Calculated properties

[PBEsol] GaGeSi2 (R3m): θD from the mean sound velocity = 276.5 K
[MACE-MPA-0+D3(BJ) (machine-learned potential)] O6ScTaZr (P42nm), biaxial ε∥ = -1.2%, (001) plane: lowest optical phonon frequency at Γ (imaginary shown as negative) = 58.76 1/cm
[rVV10] Sn2Te3 (C2/m): N(E) within ~0.4 eV of EF = 0.529 states/eV per atom
[PET-OMat-S (machine-learned potential)] B6GaTi2 (R-3m): K0 = 241 GPa
[r2SCAN+D3(BJ)] BiInS (C2/m): theoretical electronic band gap = 0.80 eV
[ωB97X] RbCdIrBr4Cl2 (C2), +3.6% biaxial strain in the (100) plane: theoretical direct gap Eg,dir = 8.371 eV
[HISS] T′-CuLa2O4 (I4/mmm), biaxial ε∥ = -1.5%, (100) plane: theoretical electronic band gap = 0.00 eV
[rMS-RPBEl] Sn2GeSi (Pmm2), -2.25% uniaxial strain along [010]: N(E) within ~0.2 eV of EF = 0.046 states/eV per atom, elastic strain energy = 5.133 meV/atom, applied uniaxial stress (σ > 0 for tension) = -2.500 GPa
[r2SCAN-L] CLu3Mg (Pm-3m): N(E) within ~0.2 eV of EF = 0.981 states/eV per atom
[HSE06] ScZrBi (I4/mmm): average volume per atom = 24.1 Å^3/atom
[SOGGA] Ba3MgO (Pm-3m): K0 = 30 GPa
[rVV10] NbPt2 (Immm), biaxial ε∥ = +1.6%, (001) plane: theoretical electronic band gap = 0.00 eV
[HSE06] CdHg2S3TeZn (Amm2), +6.75% [010]/[001] shear strain: theoretical direct gap Eg,dir = 0.859 eV, elastic strain energy = 11.22 meV/atom, shear stress τ = 2.003 GPa
[PBEsol] SnV2O6 (C2/c): transverse wave speed cT in a polycrystalline solid = 2.636 km/s, θD from the mean sound velocity = 394.1 K
[DD-r2SCANH] gamma-GeMg2O4, biaxial ε∥ = +2%, (001) plane: theoretical direct gap Eg,dir = 6.834 eV; vs experiment: GeMg2O4 (spinel, Fd-3m): optical gap 5.1 eV (film, spectroscopic ellipsometry)
[LDA] TeZr2 (P63/mmc), with the lattice vectors of Zr2Se: N(E) within ~0.2 eV of EF = 0.421 states/eV per atom
[HSE06] CaFH3K2 (Immm), biaxial ε∥ = +0.5%, (001) plane: average volume per atom = 19.7 Å^3/atom
[LDA] ClLiO2 (Cmcm), under an applied pressure of 1 GPa: lowest optical phonon frequency at Γ (imaginary shown as negative) = 62.72 1/cm
[PBEsol] AgCrNi2 (P4/mmm), under an applied pressure of 10 GPa: lowest optical phonon frequency at Γ (imaginary shown as negative) = 119.1 1/cm
[LDA] CuRh2RuTa8 (I4/mmm): formation energy from the elements = -0.11 eV/atom
[PET-OMat-S (machine-learned potential)] BaCa2FeO5 (Immm): K0 = 102 GPa
[LDA] CaSn2 (P-3m1), +4.5% uniaxial strain along [11-20]: theoretical electronic band gap = 0.00 eV
[r2SCAN+D3(BJ)-ATM] Br3Cl3Rb2Te (Cm): orientationally averaged effective hole mass (harmonic average) = 1.503 m_0
[PET-MAD-S 1.6 (machine-learned potential)] MgPd5 (Cmmm), biaxial ε∥ = -1.2%, (001) plane (remark: without LO-TO splitting): top zone-centre optical mode = 276 1/cm
[r2SCAN+D3(BJ)] Se4Sn3Te2 (P3m1), under an applied pressure of 3 GPa (remark: without LO-TO splitting): top zone-centre optical mode = 248 1/cm
[r²SCAN] Rb2NaInCl6 (Fm-3m): photon energy at which the absorption coefficient reaches 10 μm⁻¹ = 5.078 eV, R at 589 nm = 7.059 %, refractive index at 589 nm = 1.724, k at 589 nm = 0.000, refractive index at 193 nm = 2.124, k at 193 nm = 0.024
[r²SCAN] CaGa3 (Pm-3m): formation energy from the elements = -0.29 eV/atom
[mBEEF] CaHfN2 (P4/nmm): average volume per atom = 15.6 Å^3/atom
[HSE06] BiRbS2 (R3m), with the lattice vectors of CsBiS2: theoretical direct gap Eg,dir = 2.501 eV
[HSE06] Al3La2Si (Pmm2) (remark: without LO-TO splitting): top zone-centre optical mode = 427 1/cm
[HSE12s] stannite Cu2GeHgS4: average volume per atom = 20.3 Å^3/atom; vs experiment: volume 19.84 Å³/atom (diffraction)
[MN12-SX] Cu2SiS2Se (Imm2): theoretical direct gap Eg,dir = 1.460 eV